Computed values

V3WRu2 in P4/mmm was studied in HSE06, where its calculated band gap E_g equals 0.00 eV. cubic SnTi₃ in #223 was studied in HSE06, where its calculated band gap E_g equals 0.00 eV. Within HSE06, hexagonal AsNiY in #194 is found to have a calculated band gap E_g of 0.00 eV. Within HSE06+D3, orthorhombic Cl₄S₃SeY₄ in #42 is found to have a calculated band gap E_g of 3.81 eV. Within r2SCAN, ZrRhBi in F-43m (+1% biaxial strain in the (001) plane) is found to have a calculated band gap E_g of 1.06 eV. Ra4S3O in C2/m was studied in HSE06, where its calculated band gap E_g equals 2.97 eV. Within r2SCAN, orthorhombic Cd₃SSeTe in #20 is found to have a calculated band gap E_g of 0.97 eV. monoclinic NbO₄Y in #13 (+2.4% [100] uniaxial strain, lateral dimensions fixed) was studied in HISS, where its calculated band gap E_g equals 5.86 eV. In experiments on unstrained NbO4Y (C2/c), the band gap is 4.4 eV (transmittance). Within HSE06, hexagonal Nb₂Se₃Te in #187 is found to have a calculated band gap E_g of 0.00 eV. HgAsP in P3m1 was studied in r2SCAN+D3(BJ), where its calculated band gap E_g equals 0.60 eV. YZrLi2 in Fm-3m was studied in TM, where its calculated band gap E_g equals 0.00 eV. Within HSE06, Rb2SrCd2S4 in C2/m is found to have a calculated band gap E_g of 2.77 eV. Within AM05, trigonal CCuNb₂S₂ in #156 (at p = 7.5 GPa) is found to have a calculated band gap E_g of 0.00 eV. cubic Cd₄GeO₈Si in #216 (constrained to the Zn₄SiGeO₈ lattice) was studied in r2SCAN, where its calculated band gap E_g equals 2.79 eV. monoclinic Al₄N₃P in #8 (shear strain of +2.25% between the [010] and [100] directions) was studied in revTPSS, where its calculated band gap E_g equals 0.31 eV. Within mTASK, Ge3O4 in P21/c is found to have a calculated band gap E_g of 3.55 eV. monoclinic GdLuO₄ in #8 was studied in HSE06, where its calculated band gap E_g equals 5.61 eV. Within LDA, W4Te5Se3 in Cm is found to have a calculated band gap E_g of 0.85 eV. AgAuCuSbSe4 in I-4 was studied in HSE06, where its calculated band gap E_g equals 0.00 eV. cubic AlLiPtTi in #216 (constrained to the LiTiPtGa lattice) was studied in PBEsol, where its calculated band gap E_g equals 1.01 eV. orthorhombic O₂PdRb₂ in #71 was studied in LDA, where its calculated band gap E_g equals 1.09 eV. Fr2Cu2TiTe4 in C222 was studied in HSE06, where its calculated band gap E_g equals 1.65 eV. rhombohedral As₂Ga₃InP₂ in #160 (shear strain of +1.12% between the [0001] and [11̄00] directions) was studied in HSE06, where its calculated band gap E_g equals 1.00 eV. orthorhombic AlGa₂Mo₃Sb₃ in #42 (-2.4% equibiaxial strain in (100)) was studied in r2SCAN+SOC, where its calculated band gap E_g equals 0.00 eV.